Calculated properties

formula & symmetry & system & theory & remark & result & expt. \\
\hline
NdMgPO & R-3m & -0.8% biaxial strain in the (11-20) plane & DFT (PBEsol) & - & unit-cell parameter c 30.66 Å; density 4.943 g/cm³; average distance from each atom to its closest neighbor 2.377 Å; shortest center-to-vertex distance in the Mg coordination polyhedron 2.468 Å; longest Mg bond length in the first coordination shell 2.988 Å; out-of-plane strain ε⊥ for the (11-20) orientation 0.667 % & - \\
SrCd2InGe & I4mm & - & DFT (r2SCAN) & doubtful & unit-cell parameter c 12.06 Å & - \\
KTlInTiCl6 & R3 & biaxially strained by +1% in the (11-20) plane & hybrid DFT (HSE06) & - & unit-cell parameter c 17.66 Å; density 3.284 g/cm³; average distance from each atom to its closest neighbor 2.664 Å; shortest center-to-vertex distance in the K coordination polyhedron 3.200 Å; longest K bond length in the first coordination shell 3.305 Å; out-of-plane strain ε⊥ for the (11-20) orientation -1.001 % & - \\
Zr3PdNiCuAl3 & P-6 & +1.5% biaxial strain in the (11-20) plane & DFT (r2SCAN) & - & unit-cell parameter c 3.972 Å; density 6.357 g/cm³; average distance from each atom to its closest neighbor 2.600 Å; shortest center-to-vertex distance in the Zr coordination polyhedron 2.681 Å; longest Zr bond length in the first coordination shell 3.134 Å; out-of-plane strain ε⊥ for the (11-20) orientation -1.423 % & - \\
vysotskite (palladium sulfide) & P4_2/m & uniaxial [100] strain of +2.4% & hybrid DFT (HSE06) & - & unit-cell parameter c 6.575 Å; density 6.637 g/cm³; average distance from each atom to its closest neighbor 2.330 Å; shortest center-to-vertex distance in the Pd coordination polyhedron 2.312 Å; longest Pd bond length in the first coordination shell 2.368 Å; average transverse strain -0.782 % & unstrained PdS (PdS type, tP16, P42/m): a = 6.429, c = 6.608 Å; unstrained PdS (tetragonal, P42/m): density = 6.7 g/cm³ (298 K) \\
Ca2Au5Al2 & P4/mmm & biaxially strained by -1% in the (100) plane & DFT (r2SCAN) & - & unit-cell parameter c 8.540 Å; density 10.25 g/cm³; average distance from each atom to its closest neighbor 2.701 Å; shortest center-to-vertex distance in the Au coordination polyhedron 2.509 Å; longest Au bond length in the first coordination shell 3.258 Å; out-of-plane strain ε⊥ for the (100) orientation 1.079 % & - \\
MgIn2HfO6 & R-3 & -1.5% uniaxial strain along [1-100] & hybrid DFT (HSE06) & - & unit-cell parameter c 14.68 Å; density 7.138 g/cm³; average distance from each atom to its closest neighbor 2.077 Å; shortest center-to-vertex distance in the O coordination polyhedron 2.072 Å; longest O bond length in the first coordination shell 2.381 Å; average transverse strain 0.442 % & - \\
ordered AlP0.125As0.625Sb0.25 & R3m & biaxially strained by +0.5% in the (11-20) plane & hybrid DFT (HSE06) & - & unit-cell parameter c 80.55 Å; density 3.702 g/cm³; average distance from each atom to its closest neighbor 2.473 Å; shortest center-to-vertex distance in the As coordination polyhedron 2.464 Å; longest As bond length in the first coordination shell 2.494 Å; out-of-plane strain ε⊥ for the (11-20) orientation -0.283 % & - \\
SrCu2O2 & I4_1/amd & biaxially strained by -1% in the (100) plane & hybrid DFT (HSE06) & - & unit-cell parameter c 9.736 Å; density 5.561 g/cm³; average distance from each atom to its closest neighbor 1.956 Å; shortest center-to-vertex distance in the O coordination polyhedron 1.836 Å; longest O bond length in the first coordination shell 1.843 Å; out-of-plane strain ε⊥ for the (100) orientation 1.078 % & unstrained SrCu2O2 (I41/amd): a = 5.469, c = 9.826 Å (powder), density = 5.54 g/cm³ (single crystal, X-ray density, X-ray diffraction) \\
SrGaSiH & P3m1 & biaxially strained by +2.4% in the (10-10) plane & hybrid DFT (HSE06) & - & unit-cell parameter c 5.104 Å; density 3.969 g/cm³; out-of-plane strain ε⊥ for the (10-10) orientation -0.995 % & unstrained SrGaSiH (P3m1): a = 4.188, c = 5.003 Å (diffraction) \\
RbAgC2 & P4_2/mmc & - & hybrid DFT (HSE06) & doubtful: two programs disagree under PBEsol & unit-cell parameter c 8.166 Å & - \\
Bi2O2Te & I4/mmm & +1.6% biaxial strain in the (100) plane & DFT (r2SCAN) & - & unit-cell parameter c 12.99 Å; density 9.223 g/cm³; average distance from each atom to its closest neighbor 2.565 Å; shortest center-to-vertex distance in the O coordination polyhedron 2.338 Å; longest O bond length in the first coordination shell 2.366 Å; out-of-plane strain ε⊥ for the (100) orientation -1.184 % & unstrained Bi2O2Te (tetragonal layered, I4/mmm): a = 3.98, c = 12.7 Å \\
ordered BaCuP0.5As0.5 & P-6m2 & biaxially strained by +1.5% in the (10-10) plane & DFT (r2SCAN) & - & unit-cell parameter c 9.355 Å; density 5.675 g/cm³; average distance from each atom to its closest neighbor 2.747 Å; shortest center-to-vertex distance in the P coordination polyhedron 2.429 Å; longest P bond length in the first coordination shell 2.494 Å; out-of-plane strain ε⊥ for the (10-10) orientation -0.859 % & - \\
MnCo2InN & P4/mmm & - & DFT (PBEsol) & doubtful & unit-cell parameter c 3.735 Å; average distance from each atom to its closest neighbor 2.047 Å & - \\
Fe5BGe2 & I4/mcm & biaxially strained by +1% in the (100) plane & DFT (PBEsol) & - & unit-cell parameter c 4.514 Å; density 8.212 g/cm³; average distance from each atom to its closest neighbor 2.227 Å; shortest center-to-vertex distance in the Fe coordination polyhedron 2.170 Å; longest Fe bond length in the first coordination shell 2.371 Å; out-of-plane strain ε⊥ for the (100) orientation -0.736 % & - \\
Mg3VNi4 & R-3m & uniaxial [11-20] strain of -2.4% & DFT (r2SCAN) & - & unit-cell parameter c 20.66 Å; density 5.707 g/cm³; average distance from each atom to its closest neighbor 2.478 Å; shortest center-to-vertex distance in the Ni coordination polyhedron 2.417 Å; longest Ni bond length in the first coordination shell 3.024 Å; average transverse strain 0.818 % & - \\
Pt3AuZn4 & P4/mmm & uniaxial [100] strain of +1% & DFT (r2SCAN) & - & unit-cell parameter c 14.06 Å; density 14.82 g/cm³; average distance from each atom to its closest neighbor 2.669 Å; shortest center-to-vertex distance in the Zn coordination polyhedron 2.644 Å; longest Zn bond length in the first coordination shell 2.900 Å; average transverse strain -0.380 % & - \\
NdPd2Sn2 & I4/mmm & -3% uniaxial strain along [100] & DFT (PBEsol) & - & unit-cell parameter c 11.03 Å; density 8.928 g/cm³; average distance from each atom to its closest neighbor 2.785 Å; shortest center-to-vertex distance in the Nd coordination polyhedron 3.464 Å; longest Nd bond length in the first coordination shell 3.630 Å; average transverse strain 1.502 % & - \\
In2Au2Sn3 & I4/mmm & +0.5% uniaxial strain along [010] & DFT (PBEsol) & - & unit-cell parameter c 29.48 Å; density 10.11 g/cm³; average distance from each atom to its closest neighbor 3.062 Å; shortest center-to-vertex distance in the In coordination polyhedron 2.952 Å; longest In bond length in the first coordination shell 3.738 Å & - \\
C2H7N3O2 & P-1 & pressure: 2 GPa & r²SCAN+D3(BJ) & doubtful: two programs disagree under rVV10 & unit-cell parameter c 8.253 Å & C2H7N3O2 (P-1): a = 4.345, b = 6.295, c = 8.543 Å (single crystal, 293 K, single-crystal X-ray diffraction, on the paper's own axes) \\
SnSb2Te4 & R-3m & +1.5% uniaxial strain along [1-100] & r²SCAN+rVV10 & - & unit-cell parameter c 41.80 Å; density 6.304 g/cm³; average distance from each atom to its closest neighbor 3.064 Å; shortest center-to-vertex distance in the Sb coordination polyhedron 3.008 Å; longest Sb bond length in the first coordination shell 3.195 Å; average transverse strain -0.490 % & unstrained SnSb2Te4 (R-3m): a = 4.298, c = 41.57 Å (X-ray diffraction); unstrained SnSb2Te4 (trigonal, R-3m): density = 6.493 g/cm³ (calculated from lattice parameters) \\
Co4P4Se3S & R3 & +3% biaxial strain in the (11-20) plane & hybrid DFT (HSE06) & - & unit-cell parameter c 9.866 Å; density 5.927 g/cm³; average distance from each atom to its closest neighbor 2.260 Å; shortest center-to-vertex distance in the Se coordination polyhedron 2.269 Å; longest Se bond length in the first coordination shell 2.418 Å; out-of-plane strain ε⊥ for the (11-20) orientation -1.149 % & - \\
β-Nb2C & P-31m & -2% uniaxial strain along [11-20] & DFT (r2SCAN) & - & unit-cell parameter c 4.972 Å; density 7.866 g/cm³; average distance from each atom to its closest neighbor 2.168 Å; shortest center-to-vertex distance in the Nb coordination polyhedron 2.163 Å; longest Nb bond length in the first coordination shell 2.215 Å; average transverse strain 0.614 % & unstrained Nb2C (Fe2N type, P63/mmc): density = 7800 kg/m³; unstrained Nb2C (hexagonal, P-31m): a = 5.417, c = 4.972 Å \\
CsNa2AsO4 & I-42m & - & hybrid DFT (HSE06) & doubtful: two programs disagree under PBEsol & unit-cell parameter c 7.859 Å & - \\